First-principles data

| Formula | Symmetry | Case | Functional | Remark | Result | expt. |
|---|---|---|---|---|---|---|
| F<sub>8</sub>MgV<sub>2</sub> | I4/mmm, No. 139 | - | PBE+U | - | largest local spin magnetic moment μ<sub>spin</sub> 1.930 μ_B | - |
| Ge3Si2C | Imm2 | - | SevenNet-0 (machine-learned potential) | - | mean atomic volume 18 Å3/atom | - |
| C<sub>3</sub>Ge<sub>3</sub>PbSi<sub>5</sub> | P3m1, No. 156 | +0.75% uniaxial strain along [1-100] | GGA-PBEsol | - | mean atomic volume 17 Å3/atom | - |
| Au<sub>3</sub>CsSe<sub>2</sub> | P-3m1, No. 164 | -1.5% biaxial strain in the (10-10) plane | GGA-PBEsol | - | mean atomic volume 29 Å3/atom | unstrained Au3CsSe2 (P-3m1): volume 29.64 Å³/atom (diffraction) |
| Ge<sub>2</sub>In<sub>2</sub>O<sub>7</sub> | Fd-3m, No. 227 | at 4 GPa | GGA-PBEsol | - | mean atomic volume 10 Å3/atom | Ge2In2O7 (C2/m) at ambient pressure: volume 12.54 Å³/atom (diffraction) |
| Ca<sub>2</sub>F<sub>6</sub>Mg<sub>2</sub>O | Pmmn, No. 59 | +2% biaxial strain in the (001) plane | GGA-PBEsol | - | mean atomic volume 13 Å3/atom | - |
| Pt<sub>2</sub>SSe<sub>3</sub> | - | two-dimensional structure, +4.8% biaxial strain in its plane | GGA-PBEsol | doubtful | VBM depth below vacuum 5.8 eV | - |
| Sn2HfZrO6 | P4mm | - | r²SCAN | - | enthalpy of formation -2.7 eV per atom | - |